Computed values

* YNiSb (P63/mmc), on the lattice of YNiAs: mBEEF density of states within about 0.2 eV of the Fermi energy 0.480 states/eV per atom, highest spin moment of any atom 0.000 μB
* Nb3VC2Si2 (Pm): SOGGA density of states within about 0.2 eV of the Fermi energy 0.496 states/eV per atom
* barium gold indium silicide BaAuIn$_2$Si (I4mm): WC volume 24.6 Å^3/atom
* zirconium lead oxide ZrPbO$_4$ (I$\bar{4}$m2): PBEsol ΔH$_f$ -2.15 eV/atom
* In2AlP2As (Cm): HSE06 computed E$_{gap}$ 1.70 eV
* intermetallic Y$_3$Hg$_2$Ga (P4/mmm): HSE12s density of states within about 0.2 eV of the Fermi energy 0.563 states/eV per atom
* potassium osmium fluoride KOsF$_6$ (R$\bar{3}$m): r2SCAN+D3(BJ) m$_e$* 5.03 m_0
* wurtz-kesterite Cu$_2$S$_4$SiZn, uniaxial strain ∥ [100]: +2%, transverse dimensions constant: r2SCAN static dielectric constant ε$_0$ 8.9
* CdHg4Se4Te (Cm): Stillinger-Weber (force field) polycrystalline shear modulus in the Voigt-Reuss-Hill approximation 19.49 GPa, Young's modulus E in the Hill approximation 51.69 GPa, Poisson's ratio (Voigt–Reuss–Hill average) 0.326, longitudinal sound velocity v$_l$ (polycrystalline) 3.122 km/s, speed of sound (shear waves, polycrystal) 1.585 km/s, θ$_D$^el 172.0 K
* FGeNSnSr$_6$ (F$\bar{4}$3m): SevenNet-0+D3(BJ) (machine-learned potential) polycrystalline shear modulus in the Voigt-Reuss-Hill approximation 17.40 GPa, Young's modulus E in the Hill approximation 44.48 GPa, c$_{11}$ 59.45 GPa, c$_{12}$ 20.38 GPa, c$_{44}$ 16.11 GPa, Poisson's ratio (Voigt–Reuss–Hill average) 0.278
* intermetallic HfTaNbRu$_3$ (P4mm): vdW-DF-C09 computed E$_{gap}$ 0.00 eV
* ZrTaAl4 (F-43m): SCAN computed E$_{gap}$ 0.00 eV
* Hf3Rh2Cu (P4/mmm): LAK (remark: doubtful: it includes the strain energy of another functional's geometry) ΔH$_f$ -0.61 eV/atom
* Hf2TaV3C4 (C2): PBEsol (remark: doubtful: it relaxed to a cell whose proportions differ from the given one's by over 8%) volume 12.3 Å^3/atom
* intermetallic NbRh$_2$Zn (P4/mmm), in the MoRh$_2$Zn lattice: optB86b-vdW density of states within about 0.2 eV of the Fermi energy 0.715 states/eV per atom, mean Fermi velocity ⟨v$_F$⟩ 5.527 10⁵ m/s
* Zn2GeSiAs4 (I-4): LDA volume 21.3 Å^3/atom
* OSe$_5$Zn$_6$ (Pm): SevenNet-0 (machine-learned potential) (remark: without LO-TO splitting) highest optical phonon frequency at Γ 396 cm-1
* intermetallic MoMn$_2$Al (Fm$\bar{3}$m), -3% (001) biaxial strain: PBEsol+SOC density of states within about 0.2 eV of the Fermi energy 0.907 states/eV per atom, highest spin moment of any atom 0.760 μB, maximum absolute local orbital moment 0.020 μB
* Ge$_3$Hf$_4$SiTa$_4$ (Amm2): PBEsol density of states within about 0.4 eV of the Fermi energy 0.468 states/eV per atom
* AlAsGaSb (Cc): r2SCAN m$_e$* 0.18 m_0
* molybdenum nitride Mo$_3$N (P6$_3$22): HSE06 computed E$_{gap}$ 0.00 eV
* barium calcium sulfide Ba$_2$CaS$_3$ (P$\bar{3}$m1): rev-vdW-DF2 volume 29.3 Å^3/atom
* Bi4Se3O4 (Amm2), -3.6% biaxial strain in the (010) plane, other dimensions held: PBEsol (remark: without LO-TO splitting) highest optical phonon frequency at Γ 432 cm-1
* potassium lanthanum telluride KLaTe$_2$ (R$\bar{3}$m): PET-MAD-S 1.6 (machine-learned potential) volume 39.0 Å^3/atom; vs measured: volume = 38.36 Å³/atom (diffraction)